{"formula": "Ta5Ru", "sg": "No. 12", "case": "+3% uniaxial strain along [010], other dimensions held", "xc": "PET-OMat-S (machine-learned potential)", "energy relative to the unstrained cell [meV/atom]": 14.20, "uniaxial stress, positive in tension [GPa]": 8.478}
{"formula": "CaFeCoP2", "sg": "I-4m2", "case": "on the lattice of BaFeCoP2", "xc": "HSE06", "density of states within about 0.2 eV of the Fermi level [states/eV per atom]": 0.286}
{"formula": "LuAu2GaS4", "sg": "No. 82", "xc": "DD-RSH-CAM", "theoretical band gap [eV]": 2.09}
{"formula": "Si2CN4", "sg": "No. 41", "case": "+0.75% shear strain between [001] and [100]", "xc": "r²SCAN", "remark": "without LO-TO splitting", "highest zone-center phonon frequency [cm⁻¹]": 2336}
{"formula": "CdAu2Sn", "sg": "Pm", "xc": "WC", "density of states within about 0.2 eV of the Fermi level [states/eV per atom]": 0.328, "mean Fermi velocity [10⁵ m/s]": 9.321}
{"formula": "ZnO", "sg": "No. 160", "xc": "r²SCAN", "volume [Å³ per atom]": 11.8, "experiment": "ZnO (P63mc): volume = 11.90 Å³/atom (293 K, diffraction)"}
{"formula": "D019 Ti3Sn", "xc": "TM", "density of states within about 0.2 eV of the Fermi level [states/eV per atom]": 1.082}
{"formula": "Ba2Zn4AlGaGe2", "sg": "Amm2", "xc": "r²SCAN", "density [g/cm³]": 5.918, "mean distance to the nearest neighbour [Å]": 2.780, "lattice constant a [Å]": 6.332, "lattice constant b [Å]": 6.361, "lattice constant c [Å]": 10.84, "mean distance from the Ge site to its 5 nearest neighbours [Å]": 2.654}
{"formula": "Si3CO8", "sg": "No. 5", "xc": "PBEsol", "mean electron effective mass [electron masses]": 0.52}
{"formula": "Sc2PdZn", "sg": "No. 123", "xc": "HSE06", "density of states within about 0.4 eV of the Fermi level [states/eV per atom]": 0.514}
{"formula": "PdSb2", "sg": "No. 58", "case": "+1.2% uniaxial strain along [010]", "xc": "r²SCAN", "volume [Å³ per atom]": 24.1, "experiment": "unstrained PdSb2 (Pa-3): volume = 22.45 Å³/atom (diffraction)"}
{"formula": "CoPt7Ge2", "sg": "No. 8", "xc": "r²SCAN", "mean distance from the Co site to its 11 nearest neighbours [Å]": 2.763}